DFT results

PET-OMat-S+D3(BJ) (machine-learned potential) gives Mo2VReS8 (Imm2) (+2.4% biaxial strain in the (010) plane) a mean atomic volume of 18 Å³ per atom.
mTASK gives B2 PdIn (-3% biaxial strain in the (111) plane) an electronic DOS in a window of about ±0.2 eV centered on the Fermi energy of 0.286 states/eV per atom and an average electron speed at the Fermi level of 12.32 10⁵ m/s.
r2SCAN predicts that Lu2Ge2Te7 (C2/m) has an electronic DOS in a window of about ±0.4 eV centered on the Fermi energy of 0.417 states/eV per atom.
r2SCAN gives RbCdSbCl6 (P312) (+1.2% biaxial strain in the (0001) plane) a mean atomic volume of 33 Å³ per atom.
PBEsol predicts that CdGa2SiAs4 (I-42m) has a mean atomic volume of 23 Å³ per atom.
As measured, SiS2 (I-42d) at ambient pressure has a volume of 21.34 Å³/atom (diffraction). HSE06 predicts that silicon disulfide (I-42d) (at 6 GPa) has a mean atomic volume of 19 Å³ per atom.
HSE06 gives Ca2MnI6 (P-31m) (at 1 GPa) a calculated energy band gap of 3.9 eV.
r²SCAN+rVV10 predicts that InGeTe3 (P-31m) (+0.5% biaxial strain in the (0001) plane) has an E(ε) − E(0) of 0.414 meV atom⁻¹ and a mean in-plane stress (negative in compression) of 0.468 GPa.